wolframite-type ZnWO4; revPBE+D3; ion-clamped dielectric constant: 5.23
rhombohedral B4C (R-3m); B3LYP; ion-clamped dielectric constant: 7.10
rock salt RbBr, cell and ions relaxed in r2SCAN+rVV10; r2SCAN+rVV10 with independent particles and G0W0's gap; ion-clamped dielectric constant: 2.33 [experiment: electronic permittivity 2.33 (NaCl structure, square of refractive index)]
alpha-BiB3O6 (C2); revPBE+D3; ion-clamped dielectric constant: 3.60 [experiment: electronic permittivity 2.9 (monoclinic, single crystal, along b, 300 K, polarized IR reflectivity)]
α-Bi2O2(SeO3) (Aem2); DFT-PBE; ion-clamped dielectric constant: 4.96
CsCl-type TlBr (Pm-3m), on the r2SCAN+rVV10 structure; DFT (r2SCAN); ion-clamped dielectric constant: 5.67 [experiment: electronic permittivity 5.34 (cubic)]
rhombohedral KIO3 (R3m); DFT (r2SCAN); ion-clamped dielectric constant: 3.41
cubic BaSnO3 (Pm-3m); r2SCAN+D3; ion-clamped dielectric constant: 4.32 [experiment: electronic permittivity 3.3 (cubic perovskite, single crystal)]